First-principles data

| Formula | Symmetry | System | measured | Method | Remark | Result |
|---|---|---|---|---|---|---|
| Zn2CdMgO4 | P3m1 | neutral interstitial O (O_i), 32-site supercell, all Δμ = 0 relative to the elemental phases | - | MACE-MPA-0 (machine-learned potential) | - | E_f 1.2 eV |
| Cd2CaP2(11-20) surface | P-3m1 | slab thickness = 8.6 Å | - | r²SCAN | - | γ_surf 0.8 J/m2 |
| AlCoTi4N2(11-20) surface | P-6m2 | slab thickness = 5.9 Å | - | GGA-PBEsol | - | average nearest-neighbor distance ⟨dNN⟩ 2.110 angstrom; film thickness (nucleus to nucleus) 4.361 angstrom; minimum nearest-neighbour distance 1.909 angstrom |
| hafnium germanate (HfGeO4) | I-4m2 | (100) slab, slab thickness = 5.7 Å | - | GGA-PBE | - | E_vac − E_VBM 6.3 eV |
| AlNi2As(100) surface | Pmn21 | slab thickness = 10.6 Å | - | LDA | - | γ_surf 1.9 J/m2 |
| BiAgS(010) surface | Pnma | slab thickness = 4.4 Å | - | HSE | - | E_vac − E_VBM 5.4 eV |
| Al3GaO6 | R3 | Cd incorporated on the Ga sublattice (Cd_Ga), 1 of 4 replaced | - | GGA-PBEsol | - | lattice parameter a 4.872 angstrom; lattice parameter c 13.20 angstrom; average distance from the dopant site to its 6 nearest neighbors 2.189 angstrom; change in cell volume per atom 2.260 % |
| AgSc | - | (110) film, about 7 Å thick, with La for the outermost Sc | - | GGA-PBEsol | - | DOS near EF (about ±0.2 eV) 1.204 states/eV per atom |
| germanium (Ge) | - | - | volume 22.64 Å³/atom (298 K, diffraction) | GGA-PBEsol | - | cell volume per atom 23 Å^3/atom |
| Al2Ga2InAs5(11-20) surface | R3m | slab thickness = 8.1 Å | - | revPBE | - | calculated minimum vertical band gap 1.543 eV |
| SnSi5(010) surface | Imm2 | 17.8 Å thick hydrogen-passivated film | - | HSE06@PBE | - | E_vac − E_VBM 4.6 eV |
| Nb4Ca2SrBaO12 | I4mm | - | - | LDA | doubtful: it includes the strain energy of another functional's geometry | E_mix (ref. BaCaNb2O6 and SrCaNb2O6, both P4mm) 0.422 meV per atom |
| Cu2ScN2Cl | P-6m2 | - | - | GGA-PBEsol | - | formation energy from the elements -0.4 eV per atom |
| NaCl-type thallium iodide(110) surface | - | slab thickness = 12.6 Å | TlI (Cmcm): electron affinity 3 eV | GGA-PBE | - | electron affinity 3.2 eV |
| ZrSc2CaO6 | P21/c | - | - | GGA-PBEsol | - | calculated bandgap 3.2 eV |
| W2S3Se | Pmn21 | free-standing 2D crystal, 2 ML | - | rev-vdW-DF2 | - | orientationally averaged effective hole mass (harmonic average) 1.015 mₑ |